Simulation summary

At the GGA-PBEsol level, monoclinic GaAlO3 (P21/m, #11) (remark: without LO-TO splitting) shows an ω_max(Γ) of 812 cm-1.
At the r²SCAN+D3(BJ) level, Na2Ca2AsP (P-4m2) shows a volume of 26 Å³/atom.
At the r²SCAN+rVV10 level, tetragonal Mo2CuRh (I4/mmm, #139) shows an enthalpy of formation of 0.1 eV atom⁻¹.
According to r²SCAN, orthorhombic V2B3 (Cmcm, #63) (uniaxial strain ∥ [100]: +3%) (remark: without LO-TO splitting) has an ω_max(Γ) of 941 cm-1.
At the DFT-LDA level, wurtzite-derived Mg2SbN3 shows a volume of 13 Å³/atom.
According to SCAN, monoclinic SnO2 (Cc, #9) has an enthalpy of formation of -1.4 eV atom⁻¹. Experimentally, SnO2 (tetragonal, P42/mnm) has a formation enthalpy of -580.7 kJ/mol, or -2.006 eV/atom (298 K).
According to r²SCAN+rVV10, orthorhombic Pt4AgTiCu4 (Pmmm, #47) (P = 20 GPa) has an electronic DOS in a window of about ±0.2 eV centered on the Fermi energy of 0.451 states/eV per atom.
According to r²SCAN, KCsLiVTe4 (I-4) has a lowest q = 0 optical phonon frequency ν_opt (minus sign if imaginary) of 22.66 cm-1.
According to r²SCAN, monoclinic K2TlInBr4 (P2/m, #10) (remark: doubtful) has a hole effective mass (harmonic mean over directions) of 1.536 m0.
At the DFT-LDA level, cubic Rb3TeH (Pm-3m, #221) shows a volume of 32 Å³/atom.
According to r²SCAN, tetragonal V5Pd (P4/mmm, #123) (remark: without LO-TO splitting) has an ω_max(Γ) of 301 cm-1.
According to r²SCAN, orthorhombic InGa3Al2N6 (Pmm2, #25) (remark: without LO-TO splitting) has an ω_max(Γ) of 774 cm-1.
At the HSE03 level, orthorhombic In4BSb5 (Imm2, #44) shows an electronic DOS in a window of about ±0.2 eV centered on the Fermi energy of 0.017 states/eV per atom.
According to r²SCAN, tetragonal SrC2 (I4/mmm, #139) (-4.5% biaxial strain parallel to (001), zero out-of-plane strain) has a theoretical smallest direct gap of 2.501 eV.
According to optB88-vdW, TlCdRhCl6 (P312) (remark: without LO-TO splitting) has an ω_max(Γ) of 306 cm-1.
At the GGA-PBEsol level, monoclinic Y6CrIn2N3 (C2/m, #12) shows a magnetization M of 0.4 μB/atom.
According to N12, MgCdZn2O4 (Cmmm) (+2.25% shear strain between [010] and [001]) has a lowest q = 0 optical phonon frequency ν_opt (minus sign if imaginary) of -40.38 cm-1.
At the PET-OMAD-S (machine-learned potential) level, tetragonal Zr2Nb2Zn (I4/mmm, #139) shows an enthalpy of formation of -0.1 eV atom⁻¹.
At the PET-OMAD-S (machine-learned potential) level, cubic Be4IrAl (F-43m, #216) shows a bulk modulus of 166 GPa.
At the r²SCAN level, monoclinic K2LiAgThO4 (Cm, #8) shows a lowest q = 0 optical phonon frequency ν_opt (minus sign if imaginary) of 75.73 cm-1.
At the r²SCAN level, Au2O3 (Fdd2) shows a calculated density of 11.08 g/cm^3, a mean nearest-neighbor separation of 1.978 Å, a unit-cell edge length a of 10.54 Å, a b-axis lattice constant of 12.87 Å, a lattice parameter c of 3.910 Å and an average nearest-neighbor distance at the 4-coordinate Au site of 2.018 Å. Measurements on Au2O3 (Fdd2) find a density of 11.33 g/cm³ and a = 10.52, b = 12.827, c = 3.838 Å (diffraction, on the paper's own axes).
According to GGA-PBEsol, KTiF2BrCl (I4/mmm) has a volume of 22 Å³/atom.
According to BEEF-vdW, SnFe3Ge2 (P6/mmm) (-1.5% uniaxial strain along [11-20]) has a magnetization M of 0.8 μB/atom.
According to G0W0+BSE, pyrite-type ZnO2 (-0.5% (110) biaxial strain) (remark: doubtful: the k-points may have missed a band edge, or a crossing of bands) has a first bright exciton energy E_X of 4.552 eV.
At the PET-OMat-S+D3(BJ) (machine-learned potential) level, monoclinic BaSr3AsSe2I (Pm, #6) shows an enthalpy of formation of -1.8 eV atom⁻¹.
At the r²SCAN+rVV10 level, orthorhombic Ca2Rh3Pt2B4 (Fmmm, #69) shows an electronic DOS in a window of about ±0.4 eV centered on the Fermi energy of 0.288 states/eV per atom.
At the PET-OMAD-S (machine-learned potential) level, monoclinic Ag4SnSb (C2/m, #12) (remark: without LO-TO splitting) shows an ω_max(Γ) of 170 cm-1.
At the r²SCAN level, orthorhombic Sn4PbS2Se3 (Imm2, #44) (remark: doubtful: the cell and its end members may not have kept one structure) shows a mixing energy relative to Pb5S2Se3 and Sn5S2Se3 in the Immm structure of -2.591 meV atom⁻¹.
At the GGA-PBEsol level, cubic WIr7 (Fm-3m, #225) shows a bulk modulus of 384 GPa.
At the GGA-PBEsol level, Hf2Al (P63/mmc) shows a resistivity ρ at 300 K of 41 μΩ·cm.
According to r²SCAN, orthorhombic V2Al (Cmcm, #63) (P = 6 GPa) (remark: without LO-TO splitting) has an ω_max(Γ) of 413 cm-1.
According to GGA-PBEsol, tetragonal Y2ScInN4 (P4/mmm, #123) has a C44 of 123.9 GPa, a Voigt-Reuss-Hill Poisson ratio ν_VRH of 0.220, a longitudinal wave velocity of the polycrystalline aggregate of 7.395 km s⁻¹, a polycrystalline transverse sound velocity of 4.431 km s⁻¹ and an elastic Debye temperature θ_D of 617.4 K.